| formula | symmetry | theory | mean atomic volume [Å3/atom] | experiment |
|---|---|---|---|---|
| rhombohedral La₃In₃SnTe₇ | R3 | r²SCAN+rVV10 | 36 | - |
| Sb(SO4)F | P21/m | r²SCAN+rVV10 | 15 | - |
| orthorhombic NaLi₂H₃ | Immm | r²SCANh | 10 | - |
| orthorhombic KY₂CuS₄ | Cmcm | r²SCAN+rVV10 | 22 | volume = 22.50 Å³/atom (diffraction) |
| BiGeO2(AsO4) | P1 | HSE06 | 16 | - |
| trigonal TlSCl₇ | P3 | r²SCAN | 35 | - |
| tetragonal Li₂Cd₃ | P4/mbm | r²SCAN | 19 | - |
| hexagonal Mg₃BN₃ | - | r²SCAN | 12 | volume = 12.46 Å³/atom (diffraction) |
| cubic CaY₃ | Pm3̄m | r²SCAN | 36 | - |
| Th2SiN4 | Fddd | r²SCAN | 15 | - |
| CaHg2TiCl6 | Fm-3m | r²SCAN+rVV10 | 26 | - |
| tetragonal CsMn₄As₃ | P4/mmm | r²SCAN+rVV10 | 23 | - |
| half-Heusler MgPtSn | - | r²SCAN+rVV10 | 21 | - |
| Li2WO4 | I-42m | r²SCAN | 13 | Li2WO4 (C2/c): volume = 10.36 Å³/atom (diffraction) |
| rhombohedral Ca₂NCl | R3̄m | r²SCAN | 19 | - |
| rhombohedral Cu₃ZnS₈ | R3̄ | r²SCAN | 16 | - |